Calculated properties

crystal; symmetry; system; method; remark; volume per atom [Å^3/atom]; experiment
Ti4W5; P-3m1; -; MS-B86bl; -; 15.9; -
wurtz-stannite copper zinc silicon sulfide; -; -; r2SCAN meta-GGA; -; 17.9; volume 18.26 Å³/atom (296 K, diffraction)
1T-titanium disulfide; P-3m1; -; SCAN+rVV10; -; 19.2; volume 19.14 Å³/atom (diffraction)
Ti5TaCo6; Cmmm; -; DFT (PBEsol); -; 12.9; -
Ca2SnPbAsP; P4mm; biaxial ε∥ = +1%, (001) plane; DFT (PBEsol); -; 26.9; -
Cd2Ge3O8; C2/m; -; DFT (PBEsol); -; 11.4; -
Fe5Ni2; C2/m; -; EAM (force field); -; 11.6; -
Co4PdSi5; P4/m; -; DFT (PBEsol); -; 11.1; -
Pd8SeS; P-4; -1.6% [100] uniaxial strain; DFT (PBEsol); -; 14.8; -
Sr3Cr2N8; R-3m; -; r2SCAN meta-GGA; -; 15.3; -
BeTe; F-43m; -; MACE-MPA-0 (machine-learned potential); -; 23.2; -
HfSSe; C2/m; at 1.5 GPa; PET-OMat-S+D3(BJ) (machine-learned potential); -; 22.2; -
AuPdNiGa; Pmmm; -; MACE-MPA-0 (machine-learned potential); -; 14.6; -
CH4Bi2O; P-42_1m; at 3 GPa; rVV10; -; 18.3; -
CoPtSe4; P1; -; rVV10; -; 20.2; -
ZnPb3S3Se; Pmmm; -; PET-MAD-S 1.6 (machine-learned potential); -; 25.0; -
anti-La2O3-type magnesium nitride; -; biaxial ε∥ = -3%, (11-20) plane; MACE-MPA-0 (machine-learned potential); -; 11.1; -
Y4PtAl3; Pmm2; -; r2SCAN meta-GGA; -; 24.2; -
ScInGaAlO6; R3; -; r2SCAN meta-GGA; -; 10.3; -
CrPtGa; P3m1; -; MACE-MPA-0 (machine-learned potential); -; 14.6; -
HfZr3Co4Pt4In4; P-43m; -; r2SCAN meta-GGA; -; 17.0; -
In7P2As3Sb2; R3m; +1% uniaxial strain along [0001]; DFT (PBEsol); -; 29.3; -
Pt5Cu3; P4/mmm; -; GAM; -; 14.6; -
AlInSe3; R3m; -; rev-vdW-DF2; -; 25.1; -
In2Ga2Te3S; Fmm2; -; PET-OMAD-S (machine-learned potential); -; 27.3; -
Sn4C3O; R-3m; -; HSE06 hybrid DFT; -; 13.9; -
Ti2SnSe6; C2/m; -; r2SCAN+rVV10; -; 24.3; -
SrCF; C2/m; -; HSE06 hybrid DFT; -; 17.9; -
Ba2Zn2PSbO; Cm; -; SevenNet-0+D3(BJ) (machine-learned potential); doubtful: it relaxed to a cell whose proportions differ from the given one's by over 8%; 24.0; -
AlB2-type chromium diboride; P6/mmm; -; TPSS; doubtful; 7.6; volume 7.82 Å³/atom (diffraction)
ZnIrBr6; P-3; -; r2SCAN meta-GGA; -; 26.6; -
NbPtS2Te2; P2/m; -; r2SCAN+rVV10; doubtful: it relaxed to a cell whose proportions differ from the given one's by over 8%; 24.3; -